Calculated properties

PBEsol run on NaCd₂InS₄ (I4̄2m), with the lattice vectors of AgCd₂InS₄ finished: Hill-averaged shear modulus GH = 10.11 GPa, E_Hill = 28.74 GPa, stiffness matrix element C11 = 67.51 GPa, stiffness matrix element C12 = 58.40 GPa, stiffness matrix element C13 = 57.13 GPa
PBEsol run on InGaAl₄As₄P₂ (Cm), with the lattice vectors of InGaAl₄Sb₄P₂ finished: calculated minimum direct energy gap = 0.257 eV
LDA run on CrIn (P4/nmm) (remark: not the ground state; doubtful) finished: electronic DOS in a window of about ±0.2 eV centered on the Fermi energy = 0.999 states/eV per atom, average electron speed at the Fermi level = 3.502 10⁵ m/s
LAK run on ordered Cs₀.₅K₀.₅InO (Cm) (remark: doubtful: it includes the strain energy of another functional's geometry) finished: formation energy from the elements = -1.34 eV per atom
r²SCAN run on RbMgBiCl₆ (P312) finished: median optical transition energy = 9.091 eV
PET-MAD-S 1.6 (machine-learned potential) run on La₂HfRh₄Si₃ (P4̄m2) (remark: without LO-TO splitting) finished: top zone-centre optical mode = 335 cm-1
PBEsol run on VSn₂TaO₈ (Immm) (remark: without LO-TO splitting) finished: top zone-centre optical mode = 775 cm-1
r2SCAN+rVV10 run on Hf₂CrPt (P4/mmm) finished: calculated VBM–CBM gap = 0.00 eV
r²SCAN run on CoPtIr2Ge2Si6 (Pm), -2% biaxial strain in the (001) plane finished: atomic volume = 15.1 Å3/atom
PET-OMAD-S (machine-learned potential) run on TaMoAsSb (Imm2) finished: incompressibility = 165 GPa
LDA run on CO2 (P42/mnm), at 1.5 GPa finished: atomic volume = 11.0 Å3/atom [measured: CO2 (Pa-3) at ambient pressure: volume 14.82 Å³/atom (150 K, diffraction)]
rVV10 run on ordered Ga₀.₈₇₅Al₀.₁₂₅Se (P3m1) finished: atomic volume = 25.7 Å3/atom
EAM (force field) run on ordered TaW₀.₂₅Mo₀.₇₅ (Pmmm) finished: atomic volume = 16.7 Å3/atom
PBEsol+SOC run on antifluorite dipotassium hexachlororhenate (remark: not the ground state) finished: net magnetic moment μ = 0.32 Bohr magnetons per atom
HSE06 run on caesium hexafluoroosmate(V) (CsOsF₆) (R3̄m) finished: unit-cell parameter a = 8.121 angstrom, lattice constant c = 8.214 angstrom, density = 4.641 g cm⁻³, mean NN distance = 2.052 angstrom, distance from osmium to the closest atom in its first coordination shell = 1.892 angstrom, first-shell Os bond distance (max.) = 1.892 angstrom
MACE-MPA-0+D3(BJ) (machine-learned potential) run on Ga₂SiSe (I4̄2d), applied [100]–[001] shear of +3% finished: E_strain = 1.804 meV atom⁻¹, τ = 0.847 GPa
HSE06+D3 run on C₆H₄N₂O₄ (P2₁/c), under an applied pressure of 3 GPa finished: atomic volume = 9.1 Å3/atom [measured: C6H4N2O4 (P21/c) at ambient pressure: volume 10.37 Å³/atom (90 K, diffraction)]
PBEsol run on K₃Ba₆Bi₂SbO₃ (C2/m) finished: calculated VBM–CBM gap = 0.15 eV
PBEsol run on W₂Mo (Cmcm) finished: electronic DOS in a window of about ±0.2 eV centered on the Fermi energy = 0.508 states/eV per atom
SevenNet-l3i5 (machine-learned potential) run on Rh7Ni5 (Pmm2) finished: formation energy from the elements = 0.03 eV per atom
r²SCAN run on boron nitride (BN) (R3m) finished: atomic volume = 5.9 Å3/atom [measured: BN (F-43m): volume 5.91 Å³/atom (diffraction)]
MGGAC run on BaPdO₃ (P6₃mc) finished: effective mass of electrons = 1.80 m₀
PBEsol run on Ba₃Sr₃Pb₂SbGe₃ (C2) finished: formation energy from the elements = -0.65 eV per atom
GLLB-SC run on B₆As₅Sb (Pm) (remark: doubtful) finished: effective mass of electrons = 0.30 m₀
PET-OMat-S (machine-learned potential) run on ZrCrRh2 (Pmmm) finished: Hill-averaged shear modulus GH = 64.24 GPa, E_Hill = 170.4 GPa, Γ-point frequency of the computational cell's topmost phonon branch = 217.6 cm-1, polycrystalline Poisson's ratio ν (Hill average) = 0.326, longitudinal wave velocity of the polycrystalline aggregate = 5.231 km/s, transverse sound velocity vt of the polycrystalline aggregate = 2.656 km/s
rVV10 run on XeN2O4F2 (P-1) finished: unit-cell parameter a = 4.576 angstrom, cell length b = 5.147 angstrom, lattice constant c = 6.180 angstrom, density = 3.076 g cm⁻³, mean NN distance = 1.487 angstrom
PBEsol run on In3GaP4 (R-3m), at 1.5 GPa finished: atomic volume = 19.0 Å3/atom
mBEEF run on C₆H₆N₂O₂Te (P1̄), under an applied pressure of 2 GPa finished: calculated minimum direct energy gap = 2.231 eV
CHGNet 0.3.0 (machine-learned potential) run on CrFe₃Te₄ (P4̄3m), biaxial ε∥ = -2%, (001) plane finished: atomic volume = 21.0 Å3/atom
MACE-MPA-0 (machine-learned potential) run on SnHg₂STe₂ (C2/m) finished: atomic volume = 29.4 Å3/atom
r²SCAN run on Ba₃PbO₄ (Amm2) finished: median optical transition energy = 6.951 eV
r²SCAN run on CsVCl6 (F-43m) finished: incompressibility = 7 GPa